First-principles data

Crystal  Symmetry  System  Functional  Mean atomic volume [A^3/atom]  measured
Ag3Cu3Sn2  Pm  +1.6% uniaxial strain along [001]  r²SCAN+D3(BJ)  16  -
Sr2HfTiO6  P4/mmm  -  revPBE  13  -
1T-PdTe2  -  -  DFT (PBEsol)  24  volume = 23.90 Å³/atom (113 K, diffraction)
Pb4HgSnS6  P-3m1, trigonal  -  DFT (PBEsol)  25  -
Ni2ZnGe  Fm-3m  -  r2SCAN meta-GGA  12  -
zinc-blende GeC  F-43m  +3.6% uniaxial strain along [111]  PET-OMAD-S (machine-learned potential)  12  -
NbWAl6  P4/mmm, tetragonal  at 12 GPa  DFT (PBEsol)  14  -
Cr4OS3I4  Pmm2, orthorhombic  -  rev-vdW-DF2  24  -